According to HSE06, LiAuH<sub>2</sub>S<sub>2</sub> (No. 6) (12 GPa) has a calculated band gap of 1.60 eV. At the HSE06 level, PbSnS<sub>2</sub> (No. 38) (under biaxial strain of +2% in the (001) plane, other dimensions fixed) (remark: doubtful: the k-points may have missed a band edge, or a crossing of bands) shows a calculated band gap of 1.35 eV. When unstrained PbSnS2 (Pnma) is measured, the optical gap is 1.05 eV. According to HSE06, NbS (P-6m2) (+2.25% biaxial strain in the (0001) plane, other dimensions held) has a calculated band gap of 0.00 eV. At the r2SCAN level, Co<sub>4</sub>Ru<sub>5</sub> (No. 139) (ε = +2% along [110], all other strain components zero) shows a calculated band gap of 0.00 eV. According to LAK, V<sub>3</sub>Cr<sub>3</sub>Ge<sub>2</sub> (No. 25) has a calculated band gap of 0.00 eV. According to M08-HX, C<sub>6</sub>H<sub>12</sub>Se<sub>2</sub> (No. 2) (1.5 GPa) has a calculated band gap of 5.04 eV. According to HSE06, W8Pt (I4/mmm) has a calculated band gap of 0.00 eV. According to CAM-B3LYP, C<sub>3</sub>H<sub>3</sub>N<sub>7</sub>O<sub>3</sub> (No. 2) (biaxial ε<sub>∥</sub> = +1.6%, (100) plane) has a calculated band gap of 7.51 eV. According to HSE06, WV2O6 (P42/mnm) (+1.5% uniaxial strain along [100], other dimensions held) (remark: doubtful) has a calculated band gap of 1.44 eV. According to HSE06, In<sub>6</sub>AlP<sub>2</sub>Sb<sub>5</sub> (No. 160) has a calculated band gap of 0.00 eV. According to mBEEF, SrGe<sub>2</sub>P<sub>2</sub> (No. 166) (ε = +1.5% along [0001], all other strain components zero) (remark: doubtful: the gap is so narrow that the bands may be crossed or inverted) has a calculated band gap of 0.14 eV. At the PBEsol level, Hf<sub>3</sub>InP (No. 63) (under uniaxial strain of +1.6% in the [010] direction) shows a calculated band gap of 0.00 eV. According to SG4, Ag<sub>2</sub>Al (No. 62) has a calculated band gap of 0.00 eV. At the r2SCAN level, Hf2Ir3Ni3 (Pmmm) (+0.75% biaxial strain in the (010) plane) shows a calculated band gap of 0.00 eV. At the AM05 level, VMn2Ge (P4/mmm) (+2.4% biaxial strain in the (100) plane, other dimensions held) shows a calculated band gap of 0.00 eV. At the HSE06 level, In<sub>4</sub>MnPd<sub>5</sub> (No. 123) (using the Mg<sub>4</sub>MnPd<sub>5</sub> cell parameters) shows a calculated band gap of 0.00 eV. According to LDA, PdNiInBi (No. 99) has a calculated band gap of 0.00 eV. According to DD-r2SCANH, Cu<sub>2</sub>SrCaMg<sub>2</sub>Si<sub>2</sub>N<sub>6</sub> (No. 5) has a calculated band gap of 3.22 eV. At the PBEsol level, MnO2 (Pnnm) (+1.5% biaxial strain in the (001) plane, other dimensions held) shows a calculated band gap of 0.00 eV. In the lab, unstrained MnO2 (β) shows a band gap of 0.26 eV (thermal gap from intrinsic conduction, intrinsic conductivity vs temperature). At the HSE06 level, MgCd2Zn3Te6 (Cm) (-1.5% biaxial strain in the (010) plane) shows a calculated band gap of 1.86 eV. According to HSE12s, Pb3CdS2Se2 (R3m) (-1.5% biaxial strain in the (11-20) plane) has a calculated band gap of 0.93 eV. At the HISS level, C<sub>16</sub>H<sub>16</sub>N<sub>2</sub>Se<sub>4</sub> (No. 2) shows a calculated band gap of 2.24 eV. According to PBEsol+DMFT, Mn3Pt (P63/mmc) has a calculated band gap of 0.00 eV. In experiments on Mn3Pt (cubic L1_2, Pm-3m), the band gap is 0 eV (metallic, no gap). According to rVV10, C12H8N2S4 (P-1) has a calculated band gap of 0.91 eV.